Q: What does GGA-PBEsol give for CuAl2O4 [Fd-3m]?
A: The average DOS within approximately ±0.4 eV of the Fermi level is 0.484 states/eV per atom, the spin polarization P close to the Fermi level is -70.40 %, the G$_{Hill}$ is 50.33 GPa, the VRH Young's modulus is 139.2 GPa, the c$_{11}$ is 232.2 GPa and the c$_{12}$ is 182.2 GPa.

Q: What does r2SCAN+rVV10 give for NbSe$_8$W$_3$ [P-6m2, hexagonal] ((0001) in-plane biaxial strain of +3%)?
A: The strain perpendicular to the (0001) plane is -1.204 %.

Q: What does GGA-PBE give for MgO$_2$Zn [Cm, monoclinic]?
A: The formation energy from the elements is -2.06 eV per atom.

Q: What does HSE06 give for La$_2$O$_7$Si$_2$ [P2$_1$/m, monoclinic] ((001) in-plane biaxial strain of +1.5%)?
A: The calculated VBM–CBM gap is 6.65 eV.

Q: What does PET-MAD-S 1.6 (machine-learned potential) give for GeSi4C5 [R3m]?
A: The lowest ω$_{opt}$(Γ) (< 0 if imaginary) is 134.0 cm^-1.

Task: estimate the revPBE+D3(BJ) result for hexagonal close-packed La ((0001) in-plane biaxial strain of -1.6%).
Answer: volume 35.7 A^3/atom
Measurements on unstrained La (Fm-3m) find a volume of 37.13 Å³/atom (diffraction).

Task: estimate the PBE+SOC result for TaAl5C4Si2 [P-3m1].
Answer: average DOS within approximately ±0.4 eV of the Fermi level 0.244 states/eV per atom

Task: estimate the PBE+D3(BJ) result for MoS$_2$Se$_2$Ta [P3m1, trigonal] (at 3 GPa).
Answer: calculated VBM–CBM gap 0.00 eV

Task: estimate the GGA-PBE result for CHf$_2$N$_2$V [Immm, orthorhombic] ((001) in-plane biaxial strain of +1.2%) (remark: doubtful).
Answer: calculated VBM–CBM gap 0.00 eV

Task: estimate the GGA-PBE result for NiPdSi$_2$ [Pmc2$_1$, orthorhombic].
Answer: maximum distance from Pd to its first-shell neighbors 2.818 Å

Task: estimate the LDA result for Ti [P6/mmm].
Answer: volume 15.9 A^3/atom
As measured, Ti (P63/mmc) has a volume of 17.66 Å³/atom (diffraction).

Q: What does GGA-PBEsol give for Ag$_2$W$_3$ [Fmmm, orthorhombic] ((100) in-plane biaxial strain of +1.2%)?
A: The average DOS within approximately ±0.2 eV of the Fermi level is 0.547 states/eV per atom, the energy relative to the unstrained structure is 3.141 meV atom⁻¹ and the mean biaxial stress (tension positive) is 2.843 GPa.

Task: estimate the MS2 result for CSi$_3$ [P-4m2, tetragonal].
Answer: calculated VBM–CBM gap 0.00 eV

Q: What does GGA-PBE give for La$_2$O$_3$ [P-3m1, trigonal] (cell parameters taken from Gd$_2$O$_3$)?
A: The c$_{33}$ is 197.0 GPa, the c$_{44}$ is 86.22 GPa, the Poisson's ratio ν$_H$ in the Hill approximation is 0.363, the longitudinal wave speed c$_L$ in a polycrystal is 6.084 km/s, the polycrystalline transverse sound velocity is 2.821 km/s and the θ$_D$ from the mean sound velocity is 388.2 K.
Experiment gives unstrained La2O3 (P-3m1) a Debye temperature of 433 K.

Task: estimate the GGA-PBE result for GaInO$_6$Sc$_2$ [P-3m1, trigonal] (-1.5% strain applied along the [0001] axis).
Answer: static dielectric constant κ 27.6

Task: estimate the PET-MAD-S 1.6+D3(BJ) (machine-learned potential) result for monoclinic ZrO2 [P21/c] (at 16 GPa).
Answer: volume 10.5 A^3/atom
In the lab, ZrO2 (P21/c) at ambient pressure shows a volume of 11.72 Å³/atom (diffraction).